Simulation summary

With PBEsol, we obtain for orthorhombic iron dinitride (FeN2) [Pnnm] an a-axis lattice constant of 3.823 Å, a b lattice parameter of 4.565 Å, a unit cell dimension c of 2.527 Å, a theoretical density of 6.314 g/cm³ and a mean nearest-neighbour (NN) spacing of 1.522 Å. Calculations on hexagonal Sr3ZnGe3Si2 [P-62m] with r2SCAN yield a density of states N(E) averaged over approximately E_F ± 0.2 eV of 0.313 states/eV per atom. With r²SCAN+rVV10, we obtain for rhombohedral TaV2MoO6 [R3] (under 7.5 GPa) (remark: doubtful) a net magnetization of 0.30 μB per atom. With PET-OMAD-S (machine-learned potential), we obtain for Cu2Pt3 [P-3m1] (remark: without LO-TO splitting) a maximum zone-center phonon frequency (no LO-TO splitting) of 254 cm^-1. With PBEsol, we obtain for tetragonal CaPbCl4 [P4/mmm] an ε(0) of 16.7. With PET-OMAD-S (machine-learned potential), we obtain for ScTaO4 [I-4m2] a lowest optical-branch frequency at the BZ center (negative for an imaginary mode) of 111.0 cm^-1, a lattice thermal conductivity at 300 K, averaged over x, y and z of 12.06 W m⁻¹ K⁻¹, a lattice contribution to the thermal conductivity normal to the c axis at 300 K of 15.96 W m⁻¹ K⁻¹, a lattice thermal conductivity κ_L along c at 300 K of 4.264 W m⁻¹ K⁻¹ and an isotropic average of the lattice thermal conductivity tensor at 300 K in the absence of isotopic disorder of 12.06 W m⁻¹ K⁻¹. With N12, we obtain for MgHg4STe4 [Imm2] (-1% uniaxial strain along [001]) a lowest optical-branch frequency at the BZ center (negative for an imaginary mode) of 13.89 cm^-1. Calculations on Fe4Al3Si [P4/mmm] with HISS yield a volume per atom of 11.2 A^3/atom. Calculations on tetragonal ordered InP0.4As0.6 [I-4m2] with r²SCAN+D3(BJ)-ATM yield a theoretical minimum direct band gap of 0.494 eV. Experiment gives InP0.4As0.6 (alloy, F-43m) a band gap of 0.79 eV (film, 77 K, photoluminescence). Calculations on Cd5HgTe6 [P31m] with r²SCAN+D3(BJ)-ATM yield a ΔE_f of -0.47 eV per atom. With PET-OMAD-S (machine-learned potential), we obtain for antiperovskite Y3TlC [Pm-3m] a shear modulus (VRH average) of 63.61 GPa, a Young's modulus (Voigt–Reuss–Hill average) of 150.1 GPa, a C11 of 169.4 GPa, a C12 of 32.49 GPa, a C44 of 60.59 GPa and a Voigt-Reuss-Hill Poisson ratio ν_VRH of 0.180. Calculations on Zr3MnO [Pm-3m] with LDA yield a net magnetization of 0.52 μB per atom. With PBEsol, we obtain for tetragonal MgTi2Cu3 [P4/mmm] (remark: without LO-TO splitting) a maximum zone-center phonon frequency (no LO-TO splitting) of 260 cm^-1. Calculations on rhombohedral NaLaSe2 [R-3m] with PBEsol (remark: without LO-TO splitting) yield a maximum zone-center phonon frequency (no LO-TO splitting) of 177 cm^-1. Calculations on InGaSSe2 [R3m] with optB88-vdW yield a volume per atom of 25.3 A^3/atom. With optB88-vdW, we obtain for tetragonal HfPd2Cu [I4/mmm] a volume per atom of 15.6 A^3/atom.